MgSnSb2 (space group R3m), neutral Sn vacancy, 28-atom host supercell by LDA -> N(E) within ~0.4 eV of E_F 0.255 states/eV per atom
ordered Sc0.6In0.4N (space group C2/m), Ca-for-Sc substitution (site 1 of 2), 1 out of 9 by PET-OMat-S (machine-learned potential) -> ΔE_sub 2.4 eV
CoFe (space group Cmme), (010) surface, 5.9 Å film by PBEsol -> N(E) within ~0.2 eV of E_F 1.044 states/eV per atom, near-E_F spin polarization -62.23 %, maximum local spin moment 2.660 Bohr magnetons
ordered SrHf0.5Zr0.5O3 (space group I4/m) by SevenNet-0 (machine-learned potential) -> volume per atom 14 Å³/atom
LuScAu2Sn2 (space group P-4m2) by r²SCAN+rVV10 -> frequency of the highest optical mode at Γ in the computed cell 228.6 cm^-1, ΔH_mix relative to ScAuSn (F-43m) and LuAuSn (F-43m) 3.323 meV/atom
Pt2Mo-type VNi2 (space group Immm), (100) surface, 6.2 Å film by MEAM (force field) -> surface energy per unit area 2.4 J/m^2
Cd2ZnCl6 (space group C2/m), two-dimensional crystal, 2-layer-thick film by PBE+D3(BJ) -> mean NN distance 2.551 Å, geometric thickness (center to center of the outermost atoms) 8.847 Å, average spacing between adjacent layers 5.887 Å
TaNb7C2N2 (space group Pm) by MS2 (remark: doubtful: it includes the strain energy of another functional's geometry) -> ΔH_mix relative to Nb4CN (P21/m) and Ta4CN (P21/m) -0.066 meV/atom
ordered Hf0.5Ti0.5GeSi (space group C2), (100)-oriented surface, thickness t = 4.3 Å by PBE -> N(E) within ~0.2 eV of E_F 0.622 states/eV per atom
ordered Rb0.5Na0.5F (space group P4/mmm) by r2SCAN -> volume per atom 19 Å³/atom
Ga2Te5 (space group I4/m), Ge-for-Ga substitution, 1 out of 8 by SevenNet-0 (machine-learned potential) -> ΔE_sub 0.6 eV
Mg2Si (space group Fm-3m) by PBEsol -> volume per atom 21 Å³/atom [expt.: volume = 21.22 Å³/atom (diffraction)]
Ti3IrSi4 (space group Pm), Ga substituting for Si (site 1 of 4), 25% Ga by PBE (remark: doubtful: the average over energy may be far from the value at the Fermi level itself, and can even change the other way) -> N(E) within ~0.4 eV of E_F 0.536 states/eV per atom
ordered W0.25Mo0.75S2 (space group Cm), two-dimensional crystal, 1L by PBE+D3(BJ) -> E_vac − E_CBM 4.1 eV
cubic PdSe2, Sb-for-Se substitution, 1 out of 16 by r2SCAN -> N(E) within ~0.4 eV of E_F 0.531 states/eV per atom
trigonal Te (space group P3121), (0001) surface, 18.0 Å film by BLYP (remark: doubtful: it includes the strain energy of another functional's geometry) -> surface energy per unit area 0.1 J/m^2
GaAl4PAs4 (space group R3m), (11-20) surface, 4.0 Å film by PBEsol0 -> calculated energy band gap 3.2 eV
Ca3Hg3As2P (space group P3), Ge-for-As substitution (next to 6 Ca and 3 Hg), 1 out of 6 by PBE -> ΔE_sub 0.5 eV
Ta4Zn5 (space group I4/mmm), neutral Ta-on-Zn antisite defect (14-fold site), 27-atom host supercell by PBE -> N(E) within ~0.4 eV of E_F 0.535 states/eV per atom
LiGaS2 (space group I-42d) by HSE06@PBE -> calculated energy band gap 3.8 eV [expt.: LiGaS2 (Pna21): band gap = 3.93 eV (300 K, optical absorption)]
RhPt (space group R-3m), (11-20)-oriented surface, thickness t = 6.9 Å by PBE -> mean NN distance 2.644 Å, slab thickness between the outermost nuclei 5.364 Å, smallest interatomic separation 2.600 Å
SrFePdGe2 (space group I-4m2) by MACE-MPA-0 (machine-learned potential) -> elastic stiffness c44 41.59 GPa
Ni3Bi4 (space group C2/m), (001) surface, 16.6 Å film by SevenNet-l3i5 (machine-learned potential) -> surface energy per unit area 0.4 J/m^2
YSi2 (space group P6/mmm), (11-20) surface, 10.2 Å film by PBEsol -> work function 3.9 eV [expt.: YSi2 (phase not stated): work function = 3 eV]
W2MoS5Te (space group Cm) by PBE+D3(BJ) (remark: doubtful) -> effective mass of electrons 0.60 m_0
La2Ni2In (space group P4/mbm) by r2SCAN -> a 7.627 Å, c lattice constant 3.868 Å, calculated density 7.527 g cm⁻³, mean NN distance 2.799 Å, smallest interatomic separation 2.534 Å [expt.: a = 7.645, c = 3.891 Å (tetragonal Mo2FeB2 type, single crystal, powder XRD)]
ordered Cd0.5Zn0.5S (space group P6_3mc), neutral interstitial S, 32-atom host supercell by HSEsol -> calculated widest DOS gap near the Fermi level E_F 1.854 eV, calculated HOMO-LUMO gap 1.854 eV
NaSc2AgO4 (space group C2/m), (010)-oriented surface, thickness t = 6.4 Å by LDA -> ionisation energy 5.1 eV
TaWSe4 (space group P-6m2), P-for-Se substitution (next to 3 W), 1 out of 16 by vdW-DF2 (remark: doubtful) -> N(E) within ~0.4 eV of E_F 0.479 states/eV per atom
B1 CsI, (110)-oriented surface, thickness t = 8.1 Å by HSE06@PBE -> calculated E_g^dir 4.195 eV [expt.: bulk CsI (Pm-3m): band gap = 6.4 eV]
ordered Hf0.5Ti0.5Se2 (space group I4_1/amd) by PET-MAD-S 1.6 (machine-learned potential) -> volume per atom 26 Å³/atom
ordered Na0.5Li0.5I3O8 (space group P-4) by SevenNet-0 (machine-learned potential) -> formation energy per atom -0.6 eV atom⁻¹